Calculated properties

## spinel ZnCr2Se4
rev-vdW-DF2 results
Cr spin magnetic moment m_s: 2.81 Bohr magnetons
expt.: ordered moment 3 μB (for Cr, 4.2 K)

## Fe3Al2Si4 (Cmcm)
vdW-DF2 results
magnetic moment: 0.00 μB/atom

## hcp Re (P6_3/mmc)
revPBE+D3 results
elastic tensor component C33: 728 GPa
elastic tensor component C44: 177 GPa
elastic tensor component C66: 187 GPa
expt.: C33 683.5 GPa (hexagonal, single crystal, 298 K), C44 163 GPa (hcp, single crystal), C66 171.4 GPa (hexagonal, single crystal, 298 K)

## GdAgGe (P-62m)
revPBE results
a: 7.295 Å
length of lattice vector c: 4.294 Å
expt.: a = 7.154, c = 4.237 Å (single crystal, single-crystal X-ray diffraction)

## wolframite-type MgWO4 (P2/c)
LDA results
a: 4.634 Å
b: 5.617 Å
length of lattice vector c: 4.876 Å
crystallographic angle β: 90.38 deg
expt.: a = 4.689, b = 5.675, c = 4.928 Å (wolframite, powder x-ray diffraction, on the paper's own axes)

## perovskite KMgF3
r²SCAN-L results
remark: without LO-TO splitting
maximum zone-center phonon frequency (no LO-TO splitting): 473 cm-1
expt.: highest zone-centre phonon 498 cm⁻¹ (cubic perovskite, highest of three infrared-active f1u modes, infrared absorption)

## colquiriite LiCaAlF6
rVV10 results
bulk elastic modulus: 73 GPa

## Zr3Al (Pm-3m)
vdW-DF2 results
ΔH_f: -0.28 eV/atom

## TiAl3-type VPt3
r²SCAN, corrected for spin-orbit coupling results
ΔH_f: -0.50 eV/atom
expt.: formation enthalpy -110 kJ/mol (direct synthesis calorimetry at 1473 K)

## cubic GaV4S8
revPBE results
cell volume per atom: 18.2 Å^3/atom
expt.: volume 17.34 Å³/atom (diffraction)

## wurtzite GaN (P6_3mc)
PBE0 results
elastic tensor component C33: 403 GPa
elastic tensor component C44: 101 GPa
elastic tensor component C66: 118 GPa
expt.: C33 398 GPa (wurtzite), C44 105 GPa (single crystal, 300 K), C66 123 GPa (give or take 10)

## A-type Pr2O3
r²SCANh results
remark: 4f levels left out
theoretical minimum direct band gap: 5.32 eV

## rhombohedral CsGeCl3 (R3m)
MS2 results
a: 7.697 Å
length of lattice vector c: 9.459 Å

## rock-salt NbC (Fm-3m)
r²SCAN-L results
remark: the same as its TO mode, since it is a metal in this method
ν_LO(Γ): 506 cm-1

## olivine LiNiPO4
r²SCAN+D3 results
remark: in its own antiferromagnetic order
magnetic moment: 0.00 μB/atom

## Cs2Sb (Pnma)
B3LYP results
a: 16.993 Å
b: 6.687 Å
length of lattice vector c: 11.412 Å
expt.: a = 15.985, b = 6.319, c = 10.995 Å (diffraction, on the paper's own axes)

## CoSb2O6 (P4_2/mnm)
PBE results
a: 4.724 Å
length of lattice vector c: 9.466 Å
expt.: a = 4.64, c = 9.25 Å (trirutile)

## rutile-type FeF2
rVV10 results
remark: in its own antiferromagnetic order
magnetic moment: 0.00 μB/atom
expt.: FeF2 (amorphous): saturation moment per atom 1.3 μB (film, approximate; saturated at high field, below 21 K, magnetization)

## CsDyCdSe3 (Cmcm)
r²SCAN0 results
remark: 4f levels left out
theoretical bandgap: 4.09 eV
expt.: band gap 2.57 eV (single crystal, (010) face)

## Ca2N (R-3m)
PBE results
rigidity modulus μ of the isotropic aggregate: 15.1 GPa
effective isotropic Young modulus Y: 39.4 GPa
aggregate Poisson's ratio: 0.309
elastic tensor component C11: 101 GPa
elastic tensor component C12: 28.1 GPa
elastic tensor component C13: 5.6 GPa

## cubic SiP2O7 (Pa-3)
HSEsol results
cell volume per atom: 11.1 Å^3/atom
expt.: SiP2O7 (P21/c): volume 11.01 Å³/atom (diffraction)

## Magnéli phase W10O29
PBE0 results
W spin magnetic moment m_s: 0.00 Bohr magnetons

## gamma-Si3N4
vdW-DF-cx results
ΔH_f: -1.15 eV/atom
expt.: formation enthalpy -776 kJ/mol (powder, oxide melt drop solution calorimetry)

## tellurantimony (Sb2Te3), geometry optimized at the r²SCAN+rVV10 level
QSGW results
theoretical bandgap: 0.49 eV
expt.: band gap 0.3 eV (tetradymite, 298 K)